First-principles data

PBE gives Sn$_{2}$Ni$_{4}$La (I4/mcm) a volumetric mass density of 8.44 g/cm³, a formation energy ΔE$_{cp}$ relative to the most competing phases of -15 meV per atom, a cohesive energy E$_{c}$ of 4.65 eV atom⁻¹ and a DOS at the Fermi level of 0.62 per eV per atom. r²SCAN gives Na3NbS4 (P-43m) a ΔH$_{f}$ of -1.25 eV atom⁻¹. a fit to the RPA's screening (on r2SCAN's bands) gives InRbCs$_{2}$Br$_{6}$ (Fm$\bar{3}$m) an inverse range of the dielectric screening of 1.16 Å⁻¹. r2SCAN+U gives Mn$_{2}$CoF$_{6}$ (C2/m) an average volume per atom of 11.8 Å^3/atom. HSE06 gives Mg$_{2}$Ca$_{3}$SrP$_{4}$ (P2$_{1}$) a computed electronic band gap of 2.22 eV. r2SCAN+rVV10 predicts that CsBiSe2 (C2/c) has a volumetric mass density of 5.12 g/cm³, a formation energy ΔE$_{cp}$ relative to the most competing phases of 81 meV per atom and a cohesive energy E$_{c}$ of 3.03 eV atom⁻¹. r2SCAN+rVV10 predicts that PHF$_{2}$ (Cmc2$_{1}$) has a magnetic moment of 0.00 μB/atom. an optimally tuned hybrid (PBE-based) gives SrTiO3 (R-3c) a tuned short-range exact-exchange mixing parameter of 22.4 % and a Wannier function spread (tuning orbital) of 1.25 Å². As measured, LiBO2 (P21/c) has an optical gap of 7.56 eV (vacuum-UV transmission cutoff). r2SCANh gives lithium metaborate (R$\bar{3}$m) a computed electronic band gap of 5.93 eV. HSEsol predicts that CdSr$_{2}$P$_{2}$ (Cmc2$_{1}$) has a computed direct band gap of 1.61 eV, a volumetric mass density of 4.43 g/cm³ and a formation energy ΔE$_{cp}$ relative to the most competing phases of -67 meV per atom. r²SCAN gives YScGe3 (C2221) an average volume per atom of 20.8 Å^3/atom. r²SCAN predicts that Y2NiVO6 (P21/c) has a magnetic moment of 0.00 μB/atom. the Bethe-Salpeter equation (on r2SCAN's bands) gives double perovskite ReSr$_{2}$LiO$_{6}$ (I4/m) (gap: G0W0) a BSE-calculated electron–hole binding energy of the lowest-lying spin-singlet exciton of 1.134 eV, a first bright exciton energy above S$_{1}$ of 523 meV, an energy spacing from the lowest singlet exciton (S$_{1}$) to the first nondark one of 444 meV, a total oscillator strength f$_{tot}$ of the first bright exciton of 0.33 per nm³, a f$_{osc}$ (first bright exciton, optimal polarization) of 1.0 per nm³ and an exciton singlet–triplet splitting of 475.0 meV. HSE06 predicts that AlTlSe$_{2}$ (I4/mcm) has a computed electronic band gap of 1.07 eV. r2SCAN0 predicts that CsLiF2 (Ima2) has a computed direct band gap of 9.79 eV, a volumetric mass density of 4.29 g/cm³ and a formation energy ΔE$_{cp}$ relative to the most competing phases of 64 meV per atom. r²SCAN predicts that NiBaN (Cmcm) has a maximum on-site magnetic moment of 0.49 μB, a J$_{s}$ of 0.00 T, a magnitude of the spin polarization at the Fermi level of 0.0 % and an E(lowest non-FM order) − E(FM) of -27 meV per magnetic atom.